With DFT-LDA, we obtain for monoclinic SnTi$_2$ZrSe$_8$ (P2/m, #10) (remark: doubtful: it includes the strain energy of another functional's geometry) a formation energy of -0.98 eV/atom.
Calculations on monoclinic Na$_2$Sb$_2$Se$_3$S (Pm, #6) with PET-OMat-S (machine-learned potential) yield a formation energy of -0.64 eV/atom.
Calculations on rhombohedral HfScN$_2$ (R$\bar{3}$m, #166) with PET-OMat-S (machine-learned potential) yield a formation energy of -1.97 eV/atom.
Calculations on SrZnOTe (P63mc) with HSE06 hybrid DFT yield a formation energy of -1.74 eV/atom.
Calculations on monoclinic Cu$_{10}$Ag$_4$PtNi (Pm, #6) with BLYP (remark: doubtful: it includes the strain energy of another functional's geometry) yield a formation energy of 0.12 eV/atom.
With DFT (PBEsol), we obtain for GaSb (I-4m2) a formation energy of -0.01 eV/atom. In the lab, GaSb (ZnS type, F-43m) shows a formation enthalpy of -41.7 kJ/mol (298 K).
With rVV10, we obtain for monoclinic InAgCd$_2$S$_4$ (Cm, #8) (remark: doubtful: it includes the strain energy of another functional's geometry) a formation energy of -0.60 eV/atom.
With r2SCAN meta-GGA, we obtain for monoclinic Ga$_3$InAsSb$_3$ (Cm, #8) a formation energy of 0.04 eV/atom.
With r2SCAN meta-GGA, we obtain for B20 RuGe (P2$_1$3, #198) a formation energy of -0.27 eV/atom.
Calculations on cubic CoMnVSi (F$\bar{4}$3m, #216) with DFT (PBEsol) yield a formation energy of -0.55 eV/atom.
Calculations on TaAu2Cu (P4/mmm) with r2SCAN meta-GGA yield a formation energy of -0.05 eV/atom.
With BLYP, we obtain for orthorhombic Al$_5$AuIrLa (Imm2, #44) (remark: doubtful: it includes the strain energy of another functional's geometry) a formation energy of -0.71 eV/atom.
Calculations on PuOF (P4/nmm) with DFT (PBEsol) yield a formation energy of -3.46 eV/atom.
Calculations on InAlSe2 (Pnma) with HSE06 hybrid DFT (remark: doubtful: it includes the strain energy of another functional's geometry) yield a formation energy of -0.72 eV/atom.
Calculations on orthorhombic SnAg$_2$SrS$_4$ (I222, #23) with PET-OMat-S+D3(BJ) (machine-learned potential) yield a formation energy of -0.83 eV/atom.
With r2SCAN+D3(BJ), we obtain for cubic SnRuVTi (F$\bar{4}$3m, #216) a formation energy of -0.52 eV/atom.
With PET-OMAD-S (machine-learned potential), we obtain for rhombohedral Pt$_4$As$_7$N (R3, #146) a formation energy of -0.28 eV/atom.
Calculations on Ag3Ga2AlS6 (I-4) with r2SCAN meta-GGA yield a formation energy of -0.73 eV/atom.
Calculations on monoclinic RuLiO$_3$ (P2$_1$/m, #11) with MACE-MPA-0 (machine-learned potential) (remark: doubtful: it relaxed to a cell whose proportions differ from the given one's by over 8%) yield a formation energy of -1.36 eV/atom.
Calculations on a sheet of WSnS2Se2 (Cm) (1 layer) with DFT-LDA (remark: doubtful: it includes the strain energy of another functional's geometry) yield a formation energy of -0.27 eV/atom.
Calculations on Y2Sc2Ag3Hg5 (P1) with PET-OMat-S (machine-learned potential) yield a formation energy of -0.32 eV/atom.
With r2SCAN meta-GGA, we obtain for orthorhombic SnPb$_4$S$_4$Se (Imm2, #44) a formation energy of -0.63 eV/atom.
Calculations on Rb6Te5Se (P31m) with DFT (PBEsol) yield a formation energy of -0.83 eV/atom.
Calculations on rhombohedral Bi$_2$Mg$_3$ (R$\bar{3}$c, #167) with HSE06 hybrid DFT (remark: doubtful: it includes the strain energy of another functional's geometry) yield a formation energy of -0.28 eV/atom. In experiments on Bi2Mg3 (P-3m1), the formation enthalpy is -150 kJ/mol, or -0.32 eV/atom (298 K, thermochemical tables).